Computed values

| Compound | Space group | System | Functional | Remark | Result | lab value |
|---|---|---|---|---|---|---|
| HfCrSb2 | P-3m1 | on the lattice of TiCrSb2 | DFT-PBE | - | net moment 0.51 μB/atom | - |
| GeSi7 | C2/m | - | DFT (r2SCAN) | - | volume 20.4 Å³/atom | - |
| Pb2SSe | - | sheet | DFT-PBEsol | - | lowest optical phonon at the zone centre (negative if imaginary) 12.39 cm⁻¹ | - |
| AgWO3 | Pm-3m | - | PET-MAD-S 1.6 (machine-learned potential) | - | lowest optical phonon at the zone centre (negative if imaginary) 95.30 cm⁻¹ | - |
| AlBNAs | P-6m2 | +2% uniaxial strain along [11-20] | PET-OMat-S+D3(BJ) (machine-learned potential) | - | energy relative to the unstrained cell 5.939 meV/atom; uniaxial stress, positive in tension 6.343 GPa | - |
| NbW2MoS8 | P3m1 | -1% biaxial strain in the (0001) plane | r²SCAN+D3(BJ) | - | density of states within about 0.4 eV of the Fermi level 0.194 states/eV per atom; energy relative to the unstrained cell 3.478 meV/atom; mean in-plane stress, positive in tension -2.973 GPa | - |
| BaLaZn2Ge2 | P-6m2 | - | LAK | doubtful: it includes the strain energy of another functional's geometry | energy of formation -0.62 eV/atom | - |
| ordered CuIn0.5Ga0.5O2 | P-3m1 | - | DFT (LDA) | - | theoretical smallest direct gap 0.997 eV | - |
| CaGa2 | P6_3/mmc | +1% biaxial strain in the (0001) plane | DFT (r2SCAN) | - | theoretical band gap 0.00 eV | - |
| PdCuNiSn | F-43m | - | DFT-PBEsol | - | volume 14.2 Å³/atom | - |
| Rh5PtB6 | R32 | -1% biaxial strain in the (0001) plane | DFT-PBEsol | - | volume 10.1 Å³/atom | - |
| GaBP2 | R3m | -1.5% biaxial strain in the (0001) plane | PET-OMat-S+D3(BJ) (machine-learned potential) | - | lowest optical phonon at the zone centre (negative if imaginary) 126.6 cm⁻¹ | - |
| Li2HfWO6 | P4/m | - | DFT (r2SCAN) | doubtful | hole mass (harmonic mean over directions) 1.807 m_e | - |
| ordered CdS0.8Se0.2 | Imm2 | -2.4% uniaxial strain along [001] | DFT-PBEsol | - | hole mass (harmonic mean over directions) 0.254 m_e; energy relative to the unstrained cell 1.279 meV/atom; uniaxial stress, positive in tension -0.596 GPa | - |
| orthorhombic Ag3Sn | - | +3% biaxial strain in the (010) plane | PET-MAD-S 1.6 (machine-learned potential) | - | volume 19.4 Å³/atom | unstrained Ag3Sn (Pmmn): volume = 18.49 Å³/atom (diffraction) |
| TiTaAl6 | Cmmm | -1.5% biaxial strain in the (001) plane | PW91 | - | theoretical band gap 0.00 eV | - |
| SnGe3SSe3 | Pm | +3.6% uniaxial strain along [010], other dimensions held | rev-vdW-DF2 | - | energy relative to the unstrained cell 6.889 meV/atom; uniaxial stress, positive in tension 2.556 GPa | - |
| Sc2In | P6_3/mmc | - | vdW-DF-cx | - | density of states within about 0.2 eV of the Fermi level 1.345 states/eV per atom | - |
| Hf2Au3In3 | Amm2 | - | DFT-PBEsol | - | energy of formation -0.28 eV/atom | - |
| Fe3NiB2 | Fmm2 | +3.6% shear strain between [100] and [010] | DFT-PBEsol | - | mean distance to the nearest neighbour 2.105 Å; shortest distance from B to its first shell of neighbours 2.083 Å; longest distance from B to its first shell of neighbours 2.160 Å | - |
| ordered Sn0.3Ge0.4Si0.3 | Cm | - | MACE-MPA-0 (machine-learned potential) | - | volume 25.5 Å³/atom | - |
| TiSiO4 (titanium orthosilicate) | F-43m | - | DFT-PBEsol | - | shear modulus (Hill average) 26.10 GPa; Young's modulus (Hill average) 72.87 GPa; elastic constant C11 139.8 GPa; elastic constant C12 105.2 GPa; elastic constant C44 34.39 GPa | - |
| CsCuCrF6 | C2/c | - | DFT (r2SCAN) | - | net moment 0.00 μB/atom | - |
| GaBAsSb | Immm | - | DFT (r2SCAN) | - | density of states within about 0.2 eV of the Fermi level 0.389 states/eV per atom; mean Fermi velocity 9.739 10⁵ m/s | - |
| ordered LiTa0.5Nb0.5Se3 | R3 | - | SevenNet-0 (machine-learned potential) | - | elastic constant C44 0.71 GPa; Poisson's ratio (Hill average) 0.411 | - |
| TlAlH4 | C2/c | - | SevenNet-l3i5 (machine-learned potential) | - | energy of formation 0.12 eV/atom | - |
| Ba3WO6 (tribarium tungstate) | R-3 | - | PBE0@PBE | - | theoretical smallest direct gap 5.457 eV | - |
| ordered InGa0.5Al0.5O3 | P-6m2 | - | r²SCAN+D4 | doubtful: it includes the strain energy of another functional's geometry | energy of formation -2.34 eV/atom | - |
| zinc-blende gallium bismuthide | - | - | MS2 | - | density of states within about 0.2 eV of the Fermi level 0.099 states/eV per atom | - |
| ordered Ta0.5Nb0.5N | P4/mmm | - | PET-OMAD-S (machine-learned potential) | - | bulk modulus 352 GPa | - |
| Au12Sn3Sb | Pmm2 | - | DFT-PBEsol | - | energy of formation -0.05 eV/atom | - |
| KLaRu2O6 | I-42m | +0.75% biaxial strain in the (001) plane | DFT-PBEsol | doubtful | energy relative to the unstrained cell 0.689 meV/atom; mean in-plane stress, positive in tension -0.367 GPa | - |